Calculated properties

SnUIn<sub>2</sub>Cl<sub>8</sub> in P-1, triclinic | r2SCAN+rVV10 | hole mass within layers: 13 m_e | hole density of states mass: 5.6 m_e | effective density of valence states at 300 K: 3.3e+20 per cm³ | distance to the next valence band of its spin: 0.03 eV | distance to the valence top of the other spin: 0.29 eV
Sn<sub>4</sub>Pd<sub>4</sub>Sr<sub>3</sub> in C2/m, monoclinic | DFT (r2SCAN) | mean Bader basin volume (Sr): 20.4 Å³ | mean Bader basin volume (Pd): 26.9 Å³ | mean Bader basin volume (Sn): 29.1 Å³
ordered AgTe₀.₅Se₀.₅S in Cc, no. 9 | r2SCAN+rVV10 | elastic constant (C11): 49.7 GPa | elastic constant (C12): 31.0 GPa | elastic constant (C13): 16.1 GPa | elastic constant (C22): 63.5 GPa | elastic constant (C23): 27.5 GPa | elastic constant (C33): 39.0 GPa
Rb3NaMo2O8 in P-3m1 | DFT (r2SCAN) | shear modulus: 16.6 GPa | Young's modulus: 41.8 GPa | Poisson ratio: 0.26 | density: 3.88 g/cm³ | hydrostatic bulk modulus: 29.0 GPa | universal anisotropy index: 0.81
Co<sub>3</sub>MgNa<sub>2</sub>O<sub>8</sub> in C2/m, monoclinic | r2SCAN+U shifted to the HSE06 gap | onset of direct absorption at 1 per μm: 3.03 eV | theoretical onset above band gap: 0.18 eV | onset of direct absorption at 10 per μm: 3.22 eV | direct absorption at 589 nm: 0.00 per μm | efficiency of an ideal solar cell 0.5 μm thick by direct absorption: 4.1 %
PdCo<sub>2</sub>Ta<sub>2</sub> in P4/mbm, tetragonal | DFT (r2SCAN) | wavelength (dip in reflectance): 510 nm | reflectance (dip in reflectance): 50 %
PuP<sub>2</sub>O<sub>6</sub>F<sub>2</sub> in C2/m, monoclinic | r2SCAN+rVV10 shifted to the HSE06 gap | refractive index at long wavelengths: 1.66 | electronic permittivity: 2.77 | refractive index at 589 nm: 1.69 | birefringence at long wavelengths: 0.115 | birefringence at 589 nm: 0.138 | Abbe number: 31
Sc2IrO6 in P42/mnm | r2SCAN + SOC | magnetic anisotropy constant: -7.36 MJ/m³ | magnetic anisotropy energy: -4.8 meV per magnetic atom
manganese tetraboride in Pnnm, orthorhombic | DFT (r2SCAN) | interband ε2 (3 eV): 17 | interband ε2 (5 eV): 12
Ag<sub>2</sub>Pd<sub>4</sub>Ba in I4/mmm, tetragonal | DFT (r2SCAN) | unscreened plasma energy of free electrons: 3.51 eV | least unscreened plasma energy over polarisations: 3.33 eV | sunlight absorbed by an opaque piece: 47 % | daylight through a 10 nm film: 34 % | width of hyperbolic range: 0.00 eV | mean interband ε2 from 800 to 2500 nm: 28
FeK<sub>2</sub>P<sub>2</sub>O<sub>7</sub> in P-42<sub>1</sub>m, tetragonal | r2SCAN+U | elastic constant (C11): 106 GPa | elastic constant (C12): 50.4 GPa | elastic constant (C13): 28.7 GPa | elastic constant (C33): 60.5 GPa | elastic constant (C44): 20.8 GPa | elastic constant (C66): 31.9 GPa
Mn<sub>5</sub>VNb<sub>2</sub>B<sub>2</sub> in P4/mbm, tetragonal | DFT (r2SCAN) | energy of formation: -0.28 eV per atom
TaKCs<sub>2</sub>Po<sub>4</sub> in I-42m, tetragonal | r2SCAN+rVV10 | electrons per atom (filled shells, Po 6p): 4.7 | band centre from the valence band top (filled shells, Po 6p): -1.31 eV
Bi<sub>5</sub>SnSr<sub>8</sub> in I-4, tetragonal | r2SCAN+rVV10 | states at Fermi level with spin-orbit coupling: 0.51 per eV per atom
HP-cesium pentaborate | DFT (r2SCAN) | volume: 11.4 Å³ per atom [expt.: CsB5O8 (Pbca): volume 14.02 Å³/atom (diffraction)]
GaZn<sub>3</sub>Pt<sub>6</sub> in P2<sub>1</sub>/m, monoclinic | DFT (r2SCAN) | field gradient Vzz (Ga): -4.31 ×10²¹ V/m² | field gradient's asymmetry (Ga): 0.76 | quadrupole coupling size (Ga): 17.8 MHz | highest NQR line (Ga): 9.73 MHz
Sn<sub>2</sub>Pd<sub>6</sub>Te in P-62m, hexagonal | DFT (r2SCAN) | volume: 17.3 Å³ per atom
AlGaTi<sub>2</sub> in P4/mmm, tetragonal | DFT (r2SCAN) | energy of formation: -0.49 eV per atom
Hf<sub>4</sub>LaSe<sub>8</sub> in R-3m, rhombohedral | r2SCAN+rVV10 | electrons per atom (filled shells, La 5d): 1.9 | electrons per atom (filled shells, La 4f): 0.3 | band centre from the Fermi level (filled shells, La 4f): -2.54 eV | electrons per atom (filled shells, Hf 5d): 2.8 | electrons per atom (filled shells, Se 4p): 4.5 | band centre from the Fermi level (filled shells, Se 4p): -4.16 eV
HgTlBrF<sub>2</sub> in P2<sub>1</sub>/m, monoclinic | r2SCAN+rVV10 | nearest neighbours (Hg–F): 2.31 Å | nearest neighbours (Tl–F): 2.53 Å | nearest neighbours (Hg–Br): 2.61 Å
Ca2MnTaO6 in P-1 | hybrid DFT (HSE06) | theoretical least direct gap: 3.00 eV | theoretical band gap with spin-orbit coupling: 2.92 eV
BaAs<sub>2</sub>F<sub>8</sub> in C2/m, monoclinic | r2SCAN + SOC | valence spin splitting: 0.00 meV | valence spin splitting coefficient α: 0.00 eV Å | conduction spin splitting: 0.00 meV | conduction spin splitting coefficient α: 0.00 eV Å
VNbSi<sub>2</sub>As<sub>2</sub> in P4mm, tetragonal | DFT (r2SCAN) | volume: 15.2 Å³ per atom
In<sub>2</sub>MgGeO<sub>6</sub> in R3, rhombohedral | hybrid DFT (HSE06) | theoretical least direct gap: 3.79 eV | theoretical band gap with spin-orbit coupling: 3.76 eV